We ran GGA-PBEsol on hexagonal TiMoN2 (P6_3/mmc) (-2% biaxial strain in the (0001) plane) and found that its relative change in the (0001) interplanar spacing is 0.865 %. When CaC2-II (C2/c) is calculated with RPBE, the volume is 17 Å³ per atom. Measurements on CaC2 (P-1) find a volume of 16.32 Å³/atom (diffraction). We ran GGA-PBE on ScAl2BP4 (P3m1) and found that its E_f is -0.4 eV per atom. When tetragonal MoGe2 is calculated with PW91, the electronic density of states near the Fermi level (within about 0.2 eV) is 0.256 states/eV per atom and the mean Fermi velocity ⟨vF⟩ is 3.866 10⁵ m/s. When orthorhombic CoAgSi2 (Pmn2_1) is calculated with MACE-MPA-0 (machine-learned potential), the bulk elastic modulus is 97 GPa. We ran GGA-PBEsol on double perovskite Ba2CaTeO6 and found that its theoretical Eg^dir is 3.264 eV. When SrSi2 (Pnma) is calculated with PET-MAD-S 1.6 (machine-learned potential), the E_f is -0.4 eV per atom. In the lab, SrSi2 (I41/amd) shows a formation enthalpy of -120.9 kJ/mol, or -0.4177 eV/atom (298 K, Knudsen effusion mass spectrometry and weight loss). When NbN (P63mc) (at 6 GPa) is calculated with GGA-PBEsol, the volume is 12 Å³ per atom. Experimentally, NbN (Fm-3m) at ambient pressure has a volume of 10.50 Å³/atom (diffraction). When orthorhombic Cu3NbSe2S2 (Cmm2) (-1% biaxial strain in the (001) plane) is calculated with MACE-MPA-0 (machine-learned potential), the ΔE vs. the undeformed cell is 1.299 meV per atom and the average in-plane stress (tensile positive) is -0.945 GPa. We ran PBE+D3(BJ) on rhombohedral CdCl2 (R-3m) (+3% shear strain between [0001] and [1-100]) and found that its min. optical phonon freq. at Γ (imag. as negative) is 124.4 1/cm. We ran GGA-PBE on WTiSi2 (R-3m) and found that its electronic density of states near the Fermi level (within about 0.2 eV) is 0.558 states/eV per atom and its mean Fermi velocity ⟨vF⟩ is 4.018 10⁵ m/s. We ran PBE+D3(BJ) on hexagonal ScB7P8 (P-6m2) and found that its volume is 16 Å³ per atom. When PbSi3C2Ge2 (P3m1) (on the lattice of SnSi3C2Ge2) is calculated with SCAN, the electronic density of states near the Fermi level (within about 0.2 eV) is 0.204 states/eV per atom. We ran GGA-PBE on cubic perovskite PbMoO3 (Pm-3m) and found that its electronic density of states near the Fermi level (within about 0.4 eV) is 0.439 states/eV per atom. We ran PBEsol+D3(BJ) on orthorhombic Si2N2O (Cmc2_1) (+2% uniaxial strain along [001], other dimensions held) and found that its theoretical band gap is 5.2 eV. When rock-salt GeS (Fm-3m) is calculated with vdW-DF-C09, the E_f is -0.5 eV per atom. As measured, GeS (orthorhombic, Pnma) has a formation enthalpy of -69 kJ/mol.